First-principles data

crystal; symmetry; functional; volume [Å³ per atom]; expt.
monoclinic Tb₂RuGe₂; C2/m; DFT (r2SCAN); 20.7; volume 20.61 Å³/atom (diffraction)